{"compound": "tetragonal Sr2TiSnO6", "space_group": "P4/mmm", "system": "in the unit cell of Ba2TiSnO6", "method": "GGA-PBE", "computed minimum vertical band gap [eV]": 2.604}
{"compound": "BeSiCS", "system": "2D form", "method": "PBE+D3(BJ)", "remark": "doubtful", "ionization potential (IP) [eV]": 4.56}
{"compound": "InGaS2", "system": "sheet, on the lattice of InGaSe2", "method": "GGA-PBE", "ionization potential (IP) [eV]": 6.11}
{"compound": "KGaF4", "space_group": "I-4m2", "method": "LDA", "remark": "doubtful", "lowest zone-center optical phonon frequency (negative if imaginary) [cm^-1]": 38.15}
{"compound": "cubic ordered In0.25Ga0.75Sb", "space_group": "P-43m", "system": "(111) biaxial strain, ε = -0.75%", "method": "optB88-vdW", "remark": "doubtful: it includes the strain energy of another functional's geometry", "E_strain [meV atom⁻¹]": 0.936}
{"compound": "trigonal InAl4BN6", "space_group": "P3m1", "method": "GLLB-SC", "computed bandgap energy [eV]": 2.42}
{"compound": "rhombohedral ordered CdS0.2Se0.8", "space_group": "R3m", "method": "GGA-PBEsol", "formation energy from the elements [eV per atom]": -0.57}
{"compound": "monoclinic AlBP2", "space_group": "Pm", "system": "-0.5% [001] uniaxial strain", "method": "CHGNet 0.3.0 (machine-learned potential)", "atomic volume [Å^3/atom]": 15.7}
{"compound": "GaAl3N4", "space_group": "Cm", "system": "+0.5% biaxial strain in the (001) plane", "method": "HSE06@PBE", "computed minimum vertical band gap [eV]": 4.789, "experimental value": "Al0.75Ga0.25N (alloy, wurtzite, P63mc): band gap 5.25 eV (film, 300 K, deep-UV photoluminescence)"}
{"compound": "trigonal ScBN2", "space_group": "P-3m1", "system": "in the unit cell of AlBN2", "method": "r2SCAN+rVV10", "average nearest-neighbor distance [Å]": 1.776, "⟨d⟩ from the Sc site to its 3 NNs [Å]": 1.902}
{"compound": "orthorhombic YHf2Nb", "space_group": "Pmm2", "method": "GGA-PBE", "formation energy from the elements [eV per atom]": 0.21}
{"compound": "Co4NiSi10", "space_group": "R-3m", "system": "+4.5% shear strain between [1-100] and [0001]", "method": "GGA-PBEsol", "mean density of states in a window of roughly ±0.4 eV centred on EF [states/eV per atom]": 0.299, "E_strain [meV atom⁻¹]": 5.895, "shear stress [GPa]": 3.340}